Simulation summary

2H-Si0.5Ge0.5 / r2SCAN+rVV10 / cell volume per atom 21.3 Å^3/atom
rhombohedral ordered CuS0.5Te0.5 in #160 / mBEEF / cell volume per atom 20.6 Å^3/atom
AsSeCl in P3m1, +1.5% biaxial strain in the (0001) plane / PET-MAD-S 1.6+D3(BJ) (machine-learned potential) / cell volume per atom 24.2 Å^3/atom
L12 TaCo3 in #221 / SCAN / cell volume per atom 11.5 Å^3/atom; vs experiment: volume = 12.36 Å³/atom (diffraction)